ThCo2Sn2 in #129 was studied in r2SCAN meta-GGA, where its magnetic moment equals 0.0 μB/atom.
Within r2SCAN+rVV10, Cs3GaTe3 in #189 is found to have a magnetic moment of 0.0 μB/atom.
GaCrO3 in C2/m was studied in r2SCAN+U, where its volume equals 11 Å³/atom.
Sc2CrIr5B2 in #127 was studied in DFT (PBE), where its magnetic moment equals 0.0 μB/atom.
Within r2SCAN+U, nickel cobalt oxide in #11 is found to have a volume of 10 Å³/atom.
Within r2SCAN meta-GGA, Ba2Cd2I in P-6m2 is found to have a volume of 40 Å³/atom.
Li3Fe5O9 in #4 was studied in r2SCAN meta-GGA, where its formation energy equals -1.8 eV/atom.
Within DFT (PBE), BiRhTe3 in #62 is found to have a density of 7.93 g/cm³, an energy above competing phases of 53 meV/atom, a cohesive energy of 3.39 eV/atom and a states at Fermi level of 0.03 per eV per atom.
CaCoF6 in #225 was studied in r2SCAN+U, where its volume equals 16 Å³/atom.
Within HSE06 hybrid DFT, Ba5Mg2Th2O11 in #139 is found to have a calculated least direct gap of 3.75 eV.
Within r2SCAN+rVV10, NbNS in #59 is found to have a density of 4.45 g/cm³ and a cohesive energy of 5.94 eV/atom.
In experiments on NiP2 (C2/c), the formation enthalpy is -129.3 kJ/mol (298 K, relative to white phosphorus). Within r2SCAN meta-GGA, cubic nickel diphosphide is found to have a formation energy of -0.4 eV/atom.
Within r2SCAN meta-GGA, RbVCl6 in #216 is found to have a density of 2.42 g/cm³, an energy above competing phases of 27 meV/atom and a cohesive energy of 3.13 eV/atom.
Within r2SCAN meta-GGA, MgRh6As4 in #187 is found to have a formation energy of -0.6 eV/atom.
Y3Pd2Si in #62 was studied in r2SCAN meta-GGA, where its density equals 6.24 g/cm³, its energy above competing phases equals 36 meV/atom, its cohesive energy equals 5.08 eV/atom and its states at Fermi level equals 0.72 per eV per atom.
Experimentally, Tl3SbS3 (R3m) has a band gap of 1.48 eV (direct). Within HSEsol, Tl3SbS3 in #160 is found to have a calculated band gap of 0.9 eV.
Experimentally, PbS (Fm-3m) has a density of 7.5 g/cm³ (300 K) and a cohesive energy of 2.976 eV per atom (298.15 K, atomisation enthalpy at 298 K). Within DFT (PBE), lead sulphide in #176 is found to have a density of 5.16 g/cm³, an energy above competing phases of 126 meV/atom and a cohesive energy of 3.42 eV/atom.
thortveitite-type magnesium diarsenate in #12 was studied in r2SCAN meta-GGA, where its bulk modulus equals 116 GPa.
tungsten sulfide selenide in #164 was studied in r2SCAN+rVV10, where its volume equals 19 Å³/atom.
BaPb2(PF6)F5 in #65 was studied in HSE06 hybrid DFT, where its calculated least direct gap equals 6.48 eV.
Within r2SCAN meta-GGA, cupric fluoride in #61 is found to have a calculated least direct gap of 1.80 eV.
disodium tellurite in #147 was studied in r2SCAN meta-GGA, where its density equals 4.06 g/cm³, its energy above competing phases equals 47 meV/atom and its cohesive energy equals 3.74 eV/atom.
Within r2SCAN+rVV10, Cs3Hf2Cl9 in #194 is found to have a density of 4.31 g/cm³, an energy above competing phases of 64 meV/atom and a cohesive energy of 4.23 eV/atom.
Within r2SCAN+U+rVV10, FeScO3 in #160 is found to have a magnetic moment of 0.0 μB/atom.
In the lab, K2WBr6 (phase not stated) shows a formation enthalpy of -1085 kJ/mol (single crystal, 298 K). Within r2SCAN+U, K2WBr6 in I4/m is found to have a formation energy of -1.3 eV/atom.
In experiments on HfSiO4 (I41/amd), the formation enthalpy is -2050 kJ/mol (powder, 298 K, drop solution calorimetry). Within r2SCAN meta-GGA, scheelite-type hafnium orthosilicate is found to have a formation energy of -3.4 eV/atom.
TiP2O6 in P21/c was studied in r2SCAN+rVV10, where its magnetic moment equals 0.0 μB/atom.
Eu2MgH6 in P-3m1 was studied in r2SCAN meta-GGA, where its volume equals 11 Å³/atom.
Experiment gives LiAlO2 (I41/amd) a density of 3.51 g/cm³ (δ). Within r2SCAN meta-GGA, δ-lithium metaaluminate is found to have a density of 3.53 g/cm³, an energy above competing phases of 31 meV/atom and a cohesive energy of 5.65 eV/atom.
LaAuO2 in R-3m was studied in HSE06 hybrid DFT, where its calculated least direct gap equals 3.83 eV.
Within r2SCAN+U+rVV10, Tl2FePdCl6 in I4/mmm is found to have a volume of 25 Å³/atom.
Within r2SCAN meta-GGA, Zr2CuZn3 in P6/mmm (remark: the magnetic order is undecided) is found to have a size of the spin polarisation at Fermi level of 15 % and a lead of parallel spins over the best other order of 1 meV per magnetic atom.